crystal & symmetry & system & theory & remark & result & measured \\
\hline
HgBeTe2 & I-42d & - & DFT (r2SCAN) & - & theoretical least direct gap 1.43 eV & - \\
RuGe$_{2}$ & #12 & (20$\bar{1}$) slab & DFT (r2SCAN) & - & work function 4.86 eV & - \\
Li$_{2}$SnGeS$_{4}$ & #8 & - & hybrid DFT (HSE06) & - & theoretical band gap 2.70 eV & - \\
La$_{2}$Y$_{2}$O & #123 & - & DFT (r2SCAN) & - & shear modulus 37 GPa; Young's modulus 91 GPa & - \\
CuCr2O4 & I41/amd & gap: own, wavelength: 248, period: 100, width: 30, height: 150 & Meep, on r2SCAN+U & - & wire-grid extinction ratio at 248 nm 13.3 dB; wire-grid transmittance at 248 nm 63 % & - \\
MnNi$_{2}$ & #71 & - & DFT (r2SCAN) & the magnetic order is undecided & largest atomic moment 3.50 μB; magnetisation 0.00 T; size of the spin polarisation at Fermi level 0.00 % & - \\
BaCu$_{3}$O$_{4}$ & #65 & - & DFT (r2SCAN) & - & volume 14.9 Å³ per atom & volume = 14.80 Å³/atom (diffraction) \\
CuCdAlTe$_{3}$ & #8 & - & Boltzmann equation in r2SCAN & - & share of the lattice thermal conductivity that is tunnelling between modes at 300 K by the Boltzmann equation in r2SCAN 0.98 %; ratio of the best direction's lattice thermal conductivity to the worst's at 300 K by the Boltzmann equation in r2SCAN 1.28; lattice thermal conductivity in its worst direction at 300 K by the Boltzmann equation in r2SCAN 4.89 W/(m K); mean width of the phonons, as a share of their frequency, at 300 K by the Boltzmann equation in r2SCAN 1.52 %; mean lattice thermal conductivity in r2SCAN at 300 K 5.42 W/(m K) & - \\
CdAlSbTe & Pca21 & - & hybrid DFT (HSE06) & - & theoretical least direct gap 1.84 eV; theoretical band gap with spin-orbit coupling 1.61 eV; density 5.04 g/cm³; energy above competing phases 15 meV/atom & - \\
Ca$_{4}$Cd$_{3}$Pb & #139 & - & r2SCAN, from the optical spectrum & - & plasma energy of the free electrons 4.03 eV & - \\
AuAsO$_{4}$ & #15 & - & r2SCAN+rVV10 & - & volume 14.5 Å³ per atom & - \\
ScO$_{2}$ & #12 & - & an optimally tuned hybrid (PBE-based) & - & theoretical excess of the least direct gap over the band gap, by the optimally tuned hybrid 0.15 eV; tuned share of exact exchange at short range 25.6 %; spread of the Wannier function that it's tuned on 1.13 Å² & - \\
Ti(CO$_{3}$)$_{2}$ & #205 & - & DFT (r2SCAN) & - & bulk modulus 60 GPa & - \\
Sr$_{6}$ZrO$_{8}$ & #225 & - & r2SCAN, Reuss's bound at 300 K & - & Reuss bulk modulus at 300 K by r2SCAN 88.7 GPa & - \\
double perovskite barium manganese tungstate & - & - & an independent-particle absorption spectrum (r2SCAN+U) & - & limiting solar efficiency of a film 100 nm thick 3.2 % & - \\
RaYInO$_{4}$ & #29 & - & MPB, on r2SCAN with the gap of HSE06 & - & least pitch of two waveguides at 450 nm 782 nm & - \\
Th$_{5}$AsS$_{4}$ & #71 & - & the bands' velocities (r2SCAN, with PBEsol's spin-orbit correction) & - & plasma energy in r2SCAN, with any correction for spin-orbit coupling 4.97 eV & - \\
Ti2MoZn & P4/mmm & (103) surface & r2SCAN+rVV10 & - & surface energy 2.42 J/m² & - \\
MnTaO4 & P-1 & - & DFT (r2SCAN) & - & density 7.55 g/cm³; energy above competing phases 0 meV/atom; cohesive energy 6.43 eV/atom & - \\
MAB phase Mn$_{2}$AlB$_{2}$ & - & - & DFT (r2SCAN) & - & volume 9.6 Å³ per atom & volume = 9.35 Å³/atom (diffraction) \\
Ga$_{2}$SiTe & #122 & temperature: 600, bands: hse06, doping: 19 & r2SCAN's bands fitted to HSE06's (with spin-orbit coupling) & - & band gap of the bands used, in HSE06 with spin-orbit coupling, negative for an overlap 1.31 eV & - \\
Fe$_{8}$Si & #139 & (411) slab & DFT (r2SCAN) & - & surface energy 2.39 J/m² & - \\
ZnHPO$_{4}$·H$_{2}$O & #1 & (110) slab & r2SCAN+rVV10 & may be polar & surface energy 0.68 J/m² & - \\
SrAg4Si2 & Cmmm & (041) surface & DFT (r2SCAN) & - & work function 3.67 eV & - \\
MnFeGa2 & P4/mmm & - & r2SCAN+DMFT at 600 K with a fixed double counting & - & resistivity's change with a tenth of the assumed scattering rate 4 %; paramagnet's power factor at 600 K by DMFT 0.1 μW/(cm K²); paramagnet's electronic thermal conductivity at 600 K by DMFT 8.8 W/(m K) & - \\
GeSiTe$_{3}$ & #162 & - & r2SCAN+D4 & - & shear modulus 13 GPa; Young's modulus 33 GPa & - \\
AgGe$_{2}$As$_{3}$ & #9 & - & DFT (r2SCAN) & - & bulk modulus 64 GPa & - \\
Cu$_{2}$B$_{2}$TeS$_{3}$ & #5 & - & DFT (r2SCAN) & - & volume 15.8 Å³ per atom & - \\
PbFCl-type NdSeF & - & - & the Bethe-Salpeter equation for an X-ray absorption spectrum (on r2SCAN's bands) & - & cross-section at the first peak of the F K edge by the Bethe-Salpeter equation 1.88 Mb & - \\
Ca$_{4}$GeO$_{6}$ & #167 & - & hybrid DFT (HSE06) & - & theoretical band gap 5.31 eV & - \\
SrSn$_{3}$Te$_{4}$ & #6 & start: r²SCAN, carriers: holes & G₀W₀@r2SCAN & - & hole mass by G0W0, in the lightest direction 0.06 mₑ; hole mass by G0W0, in the heaviest direction 0.12 mₑ; assured density-of-states mass of the holes by G0W0 0.08 mₑ; complexity factor of the holes by G0W0 1.1; assured complexity factor of the holes by G0W0 0.9 & - \\
Zr$_{5}$N$_{2}$ & #15 & - & DFT (r2SCAN) & - & net moment 0.00 μB per atom & - \\